First-principles data

We ran PBEsol+SOC on Sn2FeRhSr2 [P-4m2, no. 115] (remark: not the ground state) and found that its magnetic moment per atom is 0.4 Bohr magnetons per atom.
We ran PET-OMat-S (machine-learned potential) on CoMn2Si [F-43m, no. 216] and found that its atomic volume is 11 Å3/atom.
When tetragonal GaAgS2 is calculated with HSE06, the theoretical band gap is 2.3 eV. When GaAgS2 (I-42d) is measured, the band gap is 2.7 eV (77 K, photoluminescence excitation).
When Sr2SH2 [I4/mmm, no. 139] is calculated with PBEsol, the ΔEf is -1.2 eV per atom.
We ran r²SCAN on Ir2Ti4Si3Ge [Immm, no. 71] and found that its electronic DOS in a window of about ±0.4 eV centered on the Fermi energy is 0.487 states/eV per atom and its ΔE relative to the Amm2 configuration is -1.058 meV per atom.
We ran PBEsol+DMFT on Fe7InN2 [Fm-3m] and found that its largest persistent d-electron local moment in the paramagnet is 2.691 μB and its maximum instantaneous local moment of a d shell is 2.871 μB.
When C6H6In2F2O4 [P-1, no. 2] is calculated with rVV10, the electron effective mass m* is 0.98 m_e.
When Ti2VSi2C5 [P3m1, no. 156] is calculated with r²SCAN+SOC, the electronic DOS in a window of about ±0.2 eV centered on the Fermi energy is 0.376 states/eV per atom, the highest spin moment of any atom is 0.579 μB and the magnitude of the largest atomic orbital magnetic moment is 0.021 μB.
When AlCr2 [I4/mcm, no. 140] is calculated with WC, the ΔEf is 0.3 eV per atom. Experiment gives AlCr2 (C11, I4/mmm) a formation enthalpy of -32.7 kJ/mol.
When Se [C2/c, no. 15] (at 4 GPa) is calculated with HSEsol, the theoretical band gap is 1.0 eV. Experimentally, Se (grey (trigonal), P3121) at ambient pressure has a band gap of 1.8 eV.
We ran PET-OMat-S+D3(BJ) (machine-learned potential) on C5H8Cl8Ta2O5 [P21/c] and found that its compression modulus is 10 GPa.
We ran r²SCAN on Ba2SnAsBi [Cmc2_1, no. 36] and found that its ΔEf is -0.9 eV per atom.